Crystal & Space group & Case & Functional & Remark & V/N [Å³/atom] & measured \\
\hline
hexagonal YMgGa & P63mc & at 4 GPa & HSE06 & - & 21.4 & YMgGa (P-62m) at ambient pressure: volume 22.47 Å³/atom (293 K, diffraction) \\
monoclinic VH4O2Br2 & C2/m & - & SevenNet-0 (machine-learned potential) & not the ground state; doubtful: it relaxed to a cell whose proportions differ from the given one's by over 8% & 15.9 & - \\
orthorhombic Nb5Pb3 & Cmmm & - & HSE06 & - & 20.0 & - \\
rhombohedral TaW2N3 & R32 & - & MS-B86bl & - & 10.4 & - \\
trigonal MnPt3Ga2 & P-3m1 & - & GGA-PBEsol & not the ground state & 14.6 & - \\
L10 AuCu & - & - & revTPSS & - & 14.2 & volume 14.39 Å³/atom (diffraction) \\
hexagonal MgGa5 & P-62m & - & SevenNet-0 (machine-learned potential) & - & 19.1 & - \\
tetragonal AlRuAs & P4/nmm & - & r²SCAN & - & 15.9 & - \\